First-principles data

When SrS (Fm-3m) is measured, the electronic permittivity is 4.4 (rock-salt). When rock salt SrS is calculated with PBE+D3, the electronic permittivity is 4.70.
Measurements on Y3Fe5O12 (Ia-3d) find an electronic permittivity of 4.84 (garnet). When Y3Fe5O12 in Ia-3d is calculated with DFT (PBE), the electronic permittivity is 9.36.
Measurements on CaO (Fm-3m) find an electronic permittivity of 3.4 (square of refractive index). When CaO is calculated with r2SCAN0, the electronic permittivity is 3.20.
In the lab, Sc2O3 (Ia-3) shows an electronic permittivity of 4 (from n squared). When cubic Sc2O3 in Ia-3 is calculated with DFT (r2SCAN), the electronic permittivity is 4.26.
We ran r2SCAN+D3 on 8H hexagonal perovskite LiBa4Ta3O12 and found that its electronic permittivity is 4.34.
When scheelite-type NaIO4 in I41/a is calculated with r2SCAN+D3, the electronic permittivity is 3.04.
In the lab, TbMnO3 (Pnma) shows an electronic permittivity of 5.73 (orthorhombic distorted perovskite, single crystal, along c, infrared reflectivity). When TbMnO3 in Pnma (on the r2SCAN structure) is calculated with hybrid DFT (HSE06) (remark: on the structure from r²SCAN), the electronic permittivity is 4.92.
In the lab, SbSI (phase not stated) shows an electronic permittivity of 10 (along c, 295 K). We ran r2SCAN+rVV10 with independent particles and G0W0's gap on paraelectric SbSI (on the r2SCAN+rVV10 structure) and found that its electronic permittivity is 9.15.
In experiments on MgO (Fm-3m), the electronic permittivity is 2.95 (table mostly at 300 K). We ran revPBE on MgO and found that its electronic permittivity is 3.25.
Measurements on BaSe (Fm-3m) find an electronic permittivity of 4.9 (rock-salt). We ran PBE+D3 on rock-salt BaSe in Fm-3m and found that its electronic permittivity is 5.33.
When siderite (FeCO3) is calculated with HSEsol, the electronic permittivity is 3.28.
We ran DFT (r2SCAN) on YInO3 in P6_3cm (on the r2SCAN+D4 structure) and found that its electronic permittivity is 4.05.
We ran DFT (r2SCAN) on BaGa2Si2O8 in C2/c (on the r2SCAN+D4 structure) and found that its electronic permittivity is 2.71.
Experiment gives CsBr (Pm-3m) an electronic permittivity of 2.78 (square of refractive index). We ran r2SCANh on CsCl-type CsBr in Pm-3m and found that its electronic permittivity is 2.82.
When MgTe2O5 in Pbcn is calculated with revPBE+D3, the electronic permittivity is 4.61.
We ran r2SCAN+D3 on scheelite-type BaMoO4 in I41/a and found that its electronic permittivity is 3.41.